DFT results

MACE-MPA-0 (machine-learned potential) predicts that Sn4GePb3 (P3m1, no. 156) has a frequency of the lowest Γ-point optical mode (negative values denote imaginary frequencies) of 18.00 cm⁻¹.
DFT-PBEsol predicts that SbTl3 (Pm-3m, no. 221) has a mean density of states in a window of roughly ±0.4 eV centred on E_F of 0.469 states/eV per atom and a Γ-point frequency of the computational cell's topmost phonon branch of 78.35 cm⁻¹.
DFT-PBEsol predicts that CaCuO2 (Cmmm, no. 65) (P = 8 GPa) has an average volume per atom of 10.9 Å3/atom.
PET-OMat-S (machine-learned potential) predicts that NiRu4Al5 (P3m1) has a modulus of rigidity (Hill average) of 28.82 GPa, an E_VRH of 81.31 GPa, a second-order elastic constant C11 of 266.0 GPa, a second-order elastic constant C12 of 107.9 GPa, a second-order elastic constant C13 of 92.33 GPa and a second-order elastic constant C33 of 247.6 GPa.
DFT-r2SCAN gives A15 Mo3Ge (Pm-3n, no. 223) (P = 6 GPa) an average volume per atom of 14.7 Å3/atom.
HISS predicts that Na2PdSe2 (Cmc21) has a theoretical band-gap energy of 1.97 eV.
DFT-HSE06 predicts that NpSn3 (P4/mmm, no. 123) (under biaxial strain of +1% in the (100) plane) has a mean density of states in a window of roughly ±0.4 eV centred on E_F of 0.430 states/eV per atom and a highest spin magnetic moment among all atomic sites of 3.828 Bohr magnetons. Experiment gives unstrained NpSn3 (AuCu3 type, Pm-3m) an ordered moment of 0.29 μB (for Np, from Mössbauer effect, not neutrons).
DFT (LDA) predicts that silver tetracyanoborate (AgBC4N4) (P-43m, no. 215) (remark: doubtful) has a hole conductivity effective mass (directional harmonic mean) of 5.573 m0.
PET-MAD-S 1.6 (machine-learned potential) gives Au2Cu (Cmcm, no. 63) (under biaxial strain of +2% in the (001) plane) a total energy per atom referenced to zero strain of 4.525 meV per atom and a ⟨σ_∥⟩ (tension positive) of 2.210 GPa.
DFT-PBEsol predicts that BaIrSiO6 (P312, no. 149) has a mean density of states in a window of roughly ±0.2 eV centred on E_F of 0.617 states/eV per atom, a spin polarization ratio near the Fermi energy of 27.68 % and a highest spin magnetic moment among all atomic sites of 0.662 Bohr magnetons.
MACE-MPA-0 (machine-learned potential) gives CuAgSb2S4 (Pmn21) a ΔE_f of -0.21 eV/atom.
DFT-PBEsol gives MnFe4Co2Pd (I4/mmm, no. 139) a longitudinal wave speed c_L in a polycrystal of 5.868 km/s, a polycrystalline transverse sound velocity of 2.976 km/s and a Debye temperature Θ_D from the average sound velocity of 436.6 K.
r2SCAN+D3(BJ) gives C14H4S12 (P-1, no. 2) (P = 4 GPa) an average volume per atom of 12.8 Å3/atom. Experimentally, C14H4S12 (P-1) at ambient pressure has a volume of 15.67 Å³/atom (292 K, diffraction).
HSEsol gives Mg2AlBiO6 (R3, no. 146) (+1.6% equibiaxial strain in (0001), other strain components zero) a theoretical band-gap energy of 2.96 eV.
Hartree-Fock gives CsHF2 (P63/mmc) a frequency of the lowest Γ-point optical mode (negative values denote imaginary frequencies) of -111.7 cm⁻¹.
PET-OMat-S (machine-learned potential) gives AuNi2VS4 (P-42m, no. 111) an average volume per atom of 20.5 Å3/atom.